Crystal & Space group & Case & Method & Remark & Mean atomic volume [Å3/atom] & experiment \\
\hline
BiFeO$_3$ (bismuth ferrite) & R3c, No. 161 & biaxial ε$_∥$ = +0.5%, (0001) plane & GGA-PBE & not the ground state; doubtful & 13 & unstrained BiFeO3 (R3c): volume = 12.36 Å³/atom (296 K, diffraction) \\
Cs$_3$ClBr$_2$ & P$\bar{6}$m2, No. 187 & - & DFT-LDA & - & 41 & - \\
Sr2ZrTiO6 & I4/m & - & rigid-ion Morse (force field) & - & 13 & - \\
Zr3Cu & Pm-3m & - & PET-OMat-S (machine-learned potential) & - & 20 & - \\
Pt$_2$Au$_2$CdGe (platinum gold cadmium germanide) & P$\bar{6}$m2, No. 187 & at 3 GPa & GGA-PBE & - & 17 & - \\
HfZrNb$_2$O$_8$ (hafnium zirconium niobium oxide) & Pm, No. 6 & uniaxial [001] strain of -1.5% & MACE-MPA-0 (machine-learned potential) & - & 11 & - \\
NbMnCo$_3$Cu$_3$ intermetallic & P$\bar{4}$m2, No. 115 & - & GGA-PBEsol & - & 12 & - \\
Zn2STe & P3m1 & - & PET-OMat-S (machine-learned potential) & - & 25 & - \\
La$_2$Ge (lanthanum germanide) & P6$_3$/mmc, No. 194 & - & GGA-PBE & - & 29 & - \\
GeWO5 & I4mm & - & MACE-MPA-0 (machine-learned potential) & - & 17 & - \\
Tl3SbCl6 & Fm-3m & at 3 GPa & GGA-PBE & - & 32 & - \\
PbV2SnO6 & Fm-3m & - & GGA-PBEsol & - & 11 & - \\
Ti$_2$Ag intermetallic & I4/mmm, No. 139 & at 1.5 GPa & SevenNet-l3i5 (machine-learned potential) & - & 17 & - \\
BaPd$_2$P$_2$ (barium palladium phosphide) & I4/mmm, No. 139 & initial space group C2/m & rev-vdW-DF2 & - & 20 & - \\
Sr3SiS & P3m1 & - & r2SCAN meta-GGA & - & 35 & - \\
Au$_2$Na$_4$SbAs & Amm2, No. 38 & biaxial ε$_∥$ = +0.75%, (100) plane & PET-OMAD-S (machine-learned potential) & - & 24 & - \\